Simulation summary

We ran r²SCAN+rVV10 on zinc telluride (#63) and found that its computed bandgap energy is 0.00 eV. Experimentally, ZnTe (zinc blende, F-43m) has a band gap of 2.25 eV.
We ran hybrid DFT (HSE06) on K3Ga2N3 (Cmcm) and found that its computed bandgap energy is 0.00 eV.
When Cu2SiO3 (Cmc21) is calculated with hybrid DFT (HSE06), the computed bandgap energy is 2.97 eV.
When germanium diiodide (#194) is calculated with hybrid DFT (HSE06), the computed bandgap energy is 2.15 eV. In experiments on GeI2 (P-3m1), the band gap is 2.59 eV (optical measurement).
When MgGeTeO6 (P42nm) is calculated with hybrid DFT (HSE06), the computed bandgap energy is 3.22 eV.
We ran hybrid DFT (HSE06) on Th$_{2}$SiH$_{2}$S (#187) and found that its computed bandgap energy is 0.00 eV.
When lutetia (#167) is calculated with hybrid DFT (HSE06), the computed bandgap energy is 5.90 eV. When Lu2O3 (Ia-3) is measured, the band gap is 5.79 eV (optical spectra).
We ran DFT (r2SCAN) on MgTi6N8 (Fm-3m) and found that its computed bandgap energy is 0.00 eV.
When CdCs$_{2}$Te$_{2}$ (#72) is calculated with hybrid DFT (HSE06), the computed bandgap energy is 2.84 eV.
When ReYCs$_{2}$N$_{4}$ (#31) is calculated with DD-r²SCANH with spin-orbit coupling, the computed bandgap energy is 3.65 eV.
When BaRe2O8 (P-3) is calculated with G0W0 with spin-orbit coupling, the computed bandgap energy is 7.70 eV.
When Ta$_{3}$Ag$_{5}$F$_{20}$ (#35) is calculated with hybrid DFT (HSE06), the computed bandgap energy is 3.57 eV.
We ran DD-r²SCANH on scheelite-type lithium scandium tetrafluoride and found that its computed bandgap energy is 12.18 eV.
We ran hybrid DFT (HSE06) on SbAs$_{3}$O$_{6}$ (#198) and found that its computed bandgap energy is 4.76 eV.
When Ca$_{4}$GeSi (#65) is calculated with DFT (r2SCAN), the computed bandgap energy is 0.00 eV.
When Ga$_{4}$ZnHgO$_{8}$ (#216) is calculated with DFT (r2SCAN), the computed bandgap energy is 1.82 eV.